First-principles data

Hf3S5Se, ultrathin sheet, under an in-plane biaxial strain of +1.5% / PET-OMAD-S+D3(BJ) (machine-learned potential) (remark: without LO-TO splitting) / top zone-centre optical mode: 308 cm^-1
ordered Al0.25Ga0.75P (P-43m, cubic), ε_biax = +3% in the (001) plane / GGA-PBEsol (remark: without LO-TO splitting) / top zone-centre optical mode: 414 cm^-1
AlCu2Ru (Fm-3m, cubic) / MACE-MPA-0 (machine-learned potential) (remark: without LO-TO splitting) / top zone-centre optical mode: 268 cm^-1
Si3Sb4 (P31c, trigonal) / GGA-PBEsol (remark: without LO-TO splitting) / top zone-centre optical mode: 340 cm^-1
CO2 (P42/mnm) / GGA-PBEsol (remark: without LO-TO splitting) / top zone-centre optical mode: 1148 cm^-1 [experiment: CO2 (alpha-CO2 (cubic), Pa-3): highest zone-centre phonon 2344 cm⁻¹ (film, 65 K, infrared transmission spectroscopy)]
KNaH2O2 (Pm) / GGA-PBEsol (remark: without LO-TO splitting) / top zone-centre optical mode: 3693 cm^-1
SnZrCa2O6 (I4/m, tetragonal) / SevenNet-l3i5 (machine-learned potential) (remark: without LO-TO splitting) / top zone-centre optical mode: 781 cm^-1
Ag5Cl3I2 (Immm) / GGA-PBEsol (remark: without LO-TO splitting) / top zone-centre optical mode: 174 cm^-1
NiAs-type CuSn (P63/mmc, hexagonal) / GGA-PBEsol (remark: without LO-TO splitting) / top zone-centre optical mode: 249 cm^-1
Ga2InYN4 (I-4, tetragonal) / PET-OMat-S+D3(BJ) (machine-learned potential) (remark: without LO-TO splitting) / top zone-centre optical mode: 615 cm^-1
SnFe3Ge (R3m, rhombohedral) / MACE-MPA-0 (machine-learned potential) (remark: without LO-TO splitting) / top zone-centre optical mode: 225 cm^-1
VTaN2 (P-6m2, hexagonal), ε_biax = -2% in the (0001) plane / GGA-PBEsol (remark: without LO-TO splitting) / top zone-centre optical mode: 676 cm^-1
PdCs2Br3Cl (Amm2, orthorhombic) / SevenNet-l3i5 (machine-learned potential) (remark: without LO-TO splitting) / top zone-centre optical mode: 298 cm^-1
rutile MnF2 (P42/mnm), +3.6% biaxial strain in the (001) plane, other dimensions held / MACE-MPA-0 (machine-learned potential) (remark: not the ground state; without LO-TO splitting) / top zone-centre optical mode: 339 cm^-1 [experiment: unstrained MnF2 (rutile, P42/mnm): highest zone-centre phonon 476 cm⁻¹ (single crystal, 298 K, B2g, highest Raman-active mode; infrared modes not listed, Raman scattering)]
LaTiAsO6 (P312), on the lattice of LaTiSbO6 / GGA-PBE (remark: without LO-TO splitting) / top zone-centre optical mode: 625 cm^-1
HfN (F-43m, cubic) / optB88-vdW (remark: without LO-TO splitting) / top zone-centre optical mode: 497 cm^-1
Hf2YKO6 (P4/mmm, tetragonal) / MACE-MPA-0 (machine-learned potential) (remark: without LO-TO splitting) / top zone-centre optical mode: 813 cm^-1
SnSSe, sheet, on the lattice of WSSe / PET-MAD-S 1.6 (machine-learned potential) (remark: without LO-TO splitting) / top zone-centre optical mode: 370 cm^-1
dhcp Au / GGA-PBEsol (remark: without LO-TO splitting) / top zone-centre optical mode: 148 cm^-1
ZrSi5N8 (F-43m, cubic) / PET-OMAD-S (machine-learned potential) (remark: without LO-TO splitting) / top zone-centre optical mode: 1048 cm^-1
Co2Te3 (R-3) / MACE-MPA-0 (machine-learned potential) (remark: without LO-TO splitting) / top zone-centre optical mode: 211 cm^-1
Ga2NP (P-4m2), -3.6% uniaxial strain along [100] / PET-MAD-S 1.6 (machine-learned potential) (remark: without LO-TO splitting) / top zone-centre optical mode: 532 cm^-1
Al2NP (R3m, rhombohedral), ε_[1-100] = +2%, uniaxial / GGA-PBEsol (remark: without LO-TO splitting) / top zone-centre optical mode: 639 cm^-1
cubic perovskite TiSrO3, ε_biax = -1% in the (111) plane / PET-OMAD-S (machine-learned potential) (remark: without LO-TO splitting) / top zone-centre optical mode: 545 cm^-1 [experiment: unstrained TiSrO3 (cubic perovskite, Pm-3m): highest zone-centre phonon 546 cm⁻¹ (earlier experimental reports)]
ordered Hf0.5Ti0.5S2 (P2/m, monoclinic), +2.25% shear, axes [010] and [001] / CHGNet 0.3.0+D3(BJ) (machine-learned potential) (remark: without LO-TO splitting) / top zone-centre optical mode: 314 cm^-1
NaAlH4 (I41/a) / GGA-PBEsol (remark: without LO-TO splitting) / top zone-centre optical mode: 1749 cm^-1 [experiment: highest zone-centre phonon 1762 cm⁻¹ (Raman)]
Ir2PtCoSi4 (Pm) / MACE-MPA-0 (machine-learned potential) (remark: without LO-TO splitting) / top zone-centre optical mode: 425 cm^-1
AuSbAsBr (R3m, rhombohedral) / PET-OMAD-S+D3(BJ) (machine-learned potential) (remark: without LO-TO splitting) / top zone-centre optical mode: 306 cm^-1
tetragonal TiPbO3, +1.6% uniaxial deformation along [110], cell otherwise fixed / r²SCAN (remark: without LO-TO splitting) / top zone-centre optical mode: 715 cm^-1 [experiment: unstrained TiPbO3 (tetragonal perovskite, P4mm): highest zone-centre phonon 626.8 cm⁻¹ (ceramic, 300 K, unpolarised Raman)]
WMo (Cmmm), +1.5% uniaxial strain along [001] / GGA-PBEsol (remark: without LO-TO splitting) / top zone-centre optical mode: 243 cm^-1
2H-GaAs / GGA-PBE (remark: without LO-TO splitting) / top zone-centre optical mode: 253 cm^-1 [experiment: GaAs (P63mc): highest zone-centre phonon 267 cm⁻¹ (nanostructure, Raman scattering at room temperature)]
NbLaSr2O6 (P4/mmm, tetragonal) / SevenNet-l3i5 (machine-learned potential) (remark: without LO-TO splitting) / top zone-centre optical mode: 750 cm^-1